Calculated properties

HSE06 hybrid DFT predicts that Al substituting for Hg in HgWO4 (C2/c) (1 in 4) has a calculated maximum gap around the Fermi energy of 3.406 eV and a calculated occupied-unoccupied gap of 0.000 eV.

r2SCAN meta-GGA predicts that the (100) facet of Cu$_8$Sb (I4/mmm, #139) (7.8 Å thick) has a nearest-neighbor distance averaged over all atoms of 2.428 angstrom, a separation of the film's two opposite outermost atomic planes of 6.262 angstrom and a shortest interatomic distance of 2.350 angstrom.

r2SCAN meta-GGA predicts that a neutral F vacancy (4-fold site) in BaSr2ZnF8 (P2/m) (36-atom cell) has an average outward displacement of the defect's nearest neighbors of 0.068 angstrom and a displacement d$_{max}$ of the most displaced host atom of 1.679 angstrom.

rev-vdW-DF2 gives the point defect Al$_\text{In}$ (site 4 of 6) in ordered InP$_{0.5}$Sb$_{0.5}$ (Pm, #6) (1 out of 12) a calculated occupied-unoccupied gap of 0.000 eV.

optPBE-vdW gives Hf substituting for Nb in TiNbAl2 (P4/mmm) (1 in 8) a density of states N(E) averaged over approximately E$_F$ ± 0.4 eV of 0.659 states/eV per atom.

r²SCAN+rVV10 predicts that HfNi$_2$Ru$_4$Zn (Amm2, #38) has a V/N of 13.5 Å^3/atom.

GGA-PBEsol gives the point defect Hg$_\text{Al}$ (site 2 of 2) in ordered Ga$_{0.25}$Al$_{0.75}$N (P-4m2, #115) (1 out of 24) a calculated maximum gap around the Fermi energy of 2.580 eV and a calculated occupied-unoccupied gap of 0.000 eV. As measured, Ga0.25Al0.75N (alloy, wurtzite, P63mc) has a band gap of 5.25 eV (film, 300 K, deep-UV photoluminescence).

r2SCAN meta-GGA gives FeNiPt$_2$ (P4mm, #99) a unit-cell parameter a of 2.745 angstrom and a lattice constant c of 7.143 angstrom.

optPBE-vdW predicts that the neutral point defect V$_\text{Nb}$ (next to 4 Al, 6 Nb and 4 W) in AlNb$_5$W$_4$ (P4/mmm, #123) (40-site supercell, all Δμ = 0 relative to the elemental phases) (remark: doubtful: it includes the strain energy of another functional's geometry) has a formation enthalpy of 2.29 eV.

HSE06 hybrid DFT gives NbPtCu4 (F-43m) a density of states N(E) averaged over approximately E$_F$ ± 0.4 eV of 0.343 states/eV per atom.

HSE06 hybrid DFT gives the (100) surface of TiCu4 (I4/m) (5.8 Å film) a work function φ of 4.41 eV.

r²SCAN+SOC predicts that the neutral point defect V$_\text{S}$ (site 2 of 4) in S$_4$SeTeZn$_6$ (Cm, #8) (36-site supercell, all Δμ = 0 relative to the elemental phases) (remark: doubtful: it includes the strain energy of another functional's geometry) has a formation enthalpy of 4.24 eV.

DD-RSH-CAM predicts that the point defect Ge$_\text{Bi}$ in BiCa$_4$ITe$_2$ (I4/mmm, #139) (1 out of 4) has a net spin magnetization integrated over the cell of 1 μ_B and a maximum local spin moment of 0.256 μ_B.

HSE06 hybrid DFT predicts that the (11-20) facet of C$_3$Nb$_3$Ti (R3m, #160) (4.6 Å thick) (remark: doubtful: it includes the strain energy of another functional's geometry) has a surface formation energy of 3.25 J/m^2.

GGA-PBEsol predicts that CuPt-ordered In2PAs (R3m) has a V/N of 26.6 Å^3/atom.

r²SCAN+rVV10 gives a neutral F vacancy in KCdCO3F (P-6c2) (42-atom cell, from the pure elements) a formation enthalpy of 5.48 eV.

BLYP gives the neutral point defect V$_\text{Ir}$ (site 1 of 2) in BaIr (P6$_3$/mmc, #194) (iridium-rich, 32 atoms/cell) (remark: doubtful: it includes the strain energy of another functional's geometry) a formation enthalpy of 1.86 eV.

GGA-PBEsol predicts that Rb2CuAuCl6 (I4/mmm) has a V/N of 25.8 Å^3/atom.

HSE06 hybrid DFT gives the (100) surface of Pt2AgZn2 (P4/mbm) (7.3 Å film) (remark: doubtful: it includes the strain energy of another functional's geometry) a surface formation energy of 1.51 J/m^2.

r²SCAN+rVV10 predicts that the (11-20) facet of ordered Si$_{0.5}$Sn$_{0.5}$ (P6$_3$mc, #186) (8.4 Å film with H-terminated surfaces) has a CBM depth below vacuum of 3.18 eV.

r²SCAN+SOC predicts that the point defect P$_\text{N}$ (site 4 of 4) in CN$_4$VW$_4$ (P3m1, #156) (1 out of 16) has a density of states N(E) averaged over approximately E$_F$ ± 0.4 eV of 0.358 states/eV per atom.

HSE06 hybrid DFT predicts that the neutral point defect V$_\text{As}$ (site 1 of 2) in ordered NbAs$_{0.375}$P$_{0.625}$ (Cmm2, #35) (supercell of 32 atoms) has a density of states N(E) averaged over approximately E$_F$ ± 0.4 eV of 0.253 states/eV per atom.

r2SCAN meta-GGA gives the (100) facet of GeSi$_3$TiZr (C2, #5) (4.3 Å thick) a surface formation energy of 1.37 J/m^2.

vdW-DF-C09 predicts that CrIr3 (P63/mmc) has a density of states N(E) averaged over approximately E$_F$ ± 0.2 eV of 0.782 states/eV per atom, a spin polarization near the Fermi level of 30.48 % and a maximum local spin moment of 0.896 μ_B.

r²SCAN+rVV10 gives a two-dimensional crystal of orthorhombic thallium monobromide (2-layer-thick film) a CBM depth below vacuum of 2.53 eV.

GGA-PBEsol gives Br$_6$CaCsIn (P312, #149) a B$_0$ of 12 GPa.

r2SCAN meta-GGA gives the (110) facet of wolframite-type magnesium molybdate (7.2 Å thick) a VBM depth below vacuum of 7.74 eV.

r²SCAN+rVV10 gives Co substituting for Fe in V6FeIr (Pm-3) (1 in 4) a density of states N(E) averaged over approximately E$_F$ ± 0.4 eV of 0.717 states/eV per atom.

rVV10 gives ScSb5Se6Te3 (Cm) a harmonic mean of the directional hole effective masses of 0.201 m_e.

r²SCAN+SOC gives the (110) facet of C$_2$HfTa (P4/nmm, #129) (9.0 Å thick) a density of states N(E) averaged over approximately E$_F$ ± 0.2 eV of 0.205 states/eV per atom.

HSE06 hybrid DFT gives Hg$_2$STe$_3$Zn$_2$ (Cm, #8) a calculated E$_g$ of 0.63 eV.

HSE06+D3 predicts that a two-dimensional crystal of triclinic niobium trisulphide (1 monolayer) has a nearest-neighbor distance averaged over all atoms of 2.230 angstrom, a thickness excluding van der Waals radii of 6.185 angstrom, a unit-cell parameter a of 4.959 angstrom and a unit cell dimension b of 6.679 angstrom.